DFT results

ZrIr<sub>7</sub> [#225], +2% uniaxial deformation along [110] by PET-OMat-S (machine-learned potential) => average volume per atom 15.2 Å³ per atom
TiVSn<sub>2</sub>S<sub>8</sub> [#10] by r2SCAN+D3(BJ) => average volume per atom 20.8 Å³ per atom
zinc monoxide (ZnO) [#156] by rMS-RPBEl => average volume per atom 12.4 Å³ per atom [experiment: ZnO (P63mc): volume 11.80 Å³/atom (diffraction)]
Ta<sub>2</sub>CrZn [#123] by AM05 => average volume per atom 14.9 Å³ per atom
Cd<sub>2</sub>HgMg<sub>2</sub>S<sub>4</sub>Se [#5], ordered C2 structure with 56% unlike-atom pairs by DFT-PBEsol => average volume per atom 19.7 Å³ per atom
RbZn2I5 [C2] by DFT (r2SCAN) => average volume per atom 42.1 Å³ per atom
CaV2O6 [C2/m], -0.5% uniaxial strain along [010] by hybrid DFT (HSE06) => average volume per atom 15.1 Å³ per atom
Ti4Cr3C2N5 [R3m] by SevenNet-0 (machine-learned potential) => average volume per atom 9.3 Å³ per atom
As2BaMnO2SrZn2 [I4mm], under biaxial strain of -0.5% in the (001) plane by DFT (r2SCAN) => average volume per atom 18.5 Å³ per atom
CsLaS<sub>2</sub> [#166], (11-20) plane strained biaxially by +0.8% by DFT-PBEsol => average volume per atom 31.9 Å³ per atom
Ga5Al2N7 [Imm2], Imm2 order with 43% unlike pairs by DFT (r2SCAN) => average volume per atom 11.1 Å³ per atom
Co<sub>6</sub>AlGa [#123] by CHGNet 0.3.0 (machine-learned potential) (remark: doubtful: it relaxed to a cell whose proportions differ from the given one's by over 8%) => average volume per atom 11.4 Å³ per atom
dicalcium ruthenate (Ca<sub>2</sub>RuO<sub>4</sub>) [#64], pressurized to 8 GPa by DFT (r2SCAN) => average volume per atom 11.9 Å³ per atom [experiment: Ca2RuO4 (Pbca) at ambient pressure: volume 12.69 Å³/atom (diffraction)]
C<sub>2</sub>H<sub>8</sub>INOGe [#2], pressurized to 4.5 GPa by r2SCAN+rVV10 => average volume per atom 9.8 Å³ per atom
fct iron platinum, pressurized to 2 GPa by OFR2 => average volume per atom 13.4 Å³ per atom [experiment: FePt (P4/mmm) at ambient pressure: volume 13.70 Å³/atom (diffraction)]
Zr<sub>4</sub>Ti<sub>4</sub>CdAg<sub>3</sub> [#107] by SOGGA => average volume per atom 18.6 Å³ per atom
CaCuTiH<sub>6</sub> [#216] by DFT-PBEsol => average volume per atom 10.6 Å³ per atom
Li<sub>4</sub>YSc<sub>3</sub>Te<sub>8</sub> [#12] by DFT (r2SCAN) => average volume per atom 26.5 Å³ per atom
In<sub>2</sub>GaBNP<sub>3</sub> [#1], (010) plane strained biaxially by -1% by DFT (r2SCAN) => average volume per atom 17.3 Å³ per atom
palladium monotelluride (PdTe) [#186] by r2SCAN-L => average volume per atom 26.7 Å³ per atom [experiment: PdTe (P63/mmc): volume 21.17 Å³/atom (diffraction)]
β-acetonitrile (ethanenitrile) [#36], pressurized to 2 GPa by rVV10 => average volume per atom 8.5 Å³ per atom [experiment: C2H3N (Cmc21) at ambient pressure: volume 10.74 Å³/atom (206 K, diffraction)]
CuHg<sub>2</sub>AlSe<sub>4</sub> [#8], -1% uniaxial deformation along [001] by PET-MAD-S 1.6 (machine-learned potential) => average volume per atom 25.3 Å³ per atom
ZrSnO<sub>4</sub> [#47] by rigid-ion Morse (force field) => average volume per atom 12.4 Å³ per atom
indium monoantimonide (InSb) [#166] by DFT (r2SCAN) => average volume per atom 28.2 Å³ per atom [experiment: InSb (F-43m): volume 34.12 Å³/atom (diffraction)]
Nb4Ni [Fmmm] by DFT-PBEsol => average volume per atom 16.0 Å³ per atom
Sc<sub>4</sub>SSe<sub>3</sub>Te<sub>2</sub> [#160] by rev-vdW-DF2 => average volume per atom 25.3 Å³ per atom
Ir<sub>5</sub>InAl<sub>4</sub> [#123] by DFT (r2SCAN) => average volume per atom 14.1 Å³ per atom
Mo<sub>5</sub>Ag<sub>3</sub> [#35] by EAM (force field) => average volume per atom 16.5 Å³ per atom
GeBi<sub>2</sub>Se<sub>2</sub>Te<sub>2</sub> [#166], pressurized to 6 GPa by DFT (r2SCAN) => average volume per atom 25.7 Å³ per atom
ZrSn<sub>2</sub>S<sub>2</sub>Se<sub>4</sub> [#8], pressurized to 1 GPa by r2SCAN+D3(BJ) => average volume per atom 24.4 Å³ per atom
Ta<sub>4</sub>Nb<sub>5</sub> [#139] by DFT-PBEsol => average volume per atom 17.6 Å³ per atom
KHgF<sub>3</sub> [#221] by DFT (r2SCAN) => average volume per atom 18.4 Å³ per atom [experiment: KHgF3 (Cmmm): volume 17.15 Å³/atom (diffraction)]